diamond (C), at 1.5 GPa | GGA-PBE | volume 5.7 Å³/atom [observed: C (Fd-3m) at ambient pressure: volume 5.67 Å³/atom (diffraction)]
NaCdSb (Pnma, #62), -2.4% biaxial strain in the (100) plane | GGA-PBEsol | volume 25.5 Å³/atom
B2 MgAu (Pm-3m, #221) | LDA | volume 16.7 Å³/atom [observed: volume 17.31 Å³/atom (diffraction)]
SnSi2 (Fm-3m, #225), at 3 GPa | PET-OMat-S (machine-learned potential) | volume 22.8 Å³/atom
WTi2 (I4/mmm, #139), +0.75% biaxial strain in the (001) plane | EAM (force field) | volume 17.0 Å³/atom
IrCo5 (Amm2, #38), +2% biaxial strain in the (100) plane | GGA-PBE | volume 11.9 Å³/atom
HfTaC2 (R-3m) | PW91 | volume 11.9 Å³/atom
Na2PbCuBr6 (Fm-3m, #225) | r²SCAN | volume 32.0 Å³/atom
In2Ga3AlP6 (Cm, #8), -0.8% biaxial strain in the (100) plane | GGA-PBEsol | volume 21.6 Å³/atom
PbSnI4 (C2/m, #12) | rev-vdW-DF2 | volume 42.2 Å³/atom
NaGa4 (I4/mmm, #139), +0.5% uniaxial strain along [001] | LDA | volume 18.7 Å³/atom [observed: unstrained NaGa4 (I4/mmm): volume 19.96 Å³/atom (diffraction)]
Cs2InBiBrCl5 (I4mm, #107) | PET-OMat-S (machine-learned potential) | volume 39.4 Å³/atom
FePtAuNi (Pmmm, #47), at 2 GPa | GGA-PBE | volume 14.1 Å³/atom
PBr3 (P6_3, #173), -1% biaxial strain in the (0001) plane | rev-vdW-DF2 | volume 32.0 Å³/atom
B7N4P3 (R3m, #160), +0.75% biaxial strain in the (0001) plane | GFN1-xTB (tight binding) | volume 8.5 Å³/atom
TaTi2C3 (Immm) | PET-OMat-S (machine-learned potential) | volume 10.6 Å³/atom
ZrNbN2 (P4/mmm, #123) | GGA-PBEsol | volume 11.2 Å³/atom
AgCuAl4 (Cmmm) | GGA-PBE | volume 18.0 Å³/atom
GeSi2O6 (C222, #21), +1.5% biaxial strain in the (001) plane | MACE-MPA-0+D3(BJ) (machine-learned potential) | volume 14.8 Å³/atom
CoMgCr4O8 (F-43m, #216) | GGA-PBEsol (remark: not the ground state) | volume 10.3 Å³/atom
ZnHgS2 (R3m, #160) | r²SCAN | volume 22.7 Å³/atom
Pb2Hg2SeTe3 (Pm, #6) | SevenNet-0 (machine-learned potential) | volume 35.3 Å³/atom
MgZnSe2 (P3m1, #156), -0.8% biaxial strain in the (0001) plane | PET-MAD-S 1.6 (machine-learned potential) | volume 24.3 Å³/atom
spinel CoRh2O4, at 6 GPa | PET-OMat-S+D3(BJ) (machine-learned potential) | volume 10.8 Å³/atom
Al2PAs (R3m, #160), -1.5% uniaxial strain along [1-100] | r²SCAN+D3(BJ) | volume 21.2 Å³/atom
InGa4Sb5 (R3m, #160) | GGA-PBE | volume 31.3 Å³/atom
YSc3InN5 (Cmmm, #65) | PET-OMat-S (machine-learned potential) | volume 12.6 Å³/atom
Ga8Te2Se5S (P3m1, #156), -1% uniaxial strain along [11-20] | PBE+D3(BJ) | volume 25.4 Å³/atom
HfSSe (P3m1, #156), +1% biaxial strain in the (0001) plane | PBE+D3(BJ) | volume 23.2 Å³/atom
cubic La2O3, +2.4% biaxial strain in the (111) plane | GGA-PBEsol | volume 18.4 Å³/atom [observed: unstrained La2O3 (Ia-3): volume 18.62 Å³/atom (diffraction)]
ZrNb5CN5 (P4mm, #99) | MACE-MPA-0 (machine-learned potential) | volume 11.4 Å³/atom
LuIn2N3 (Immm, #71) | MACE-MPA-0 (machine-learned potential) | volume 13.0 Å³/atom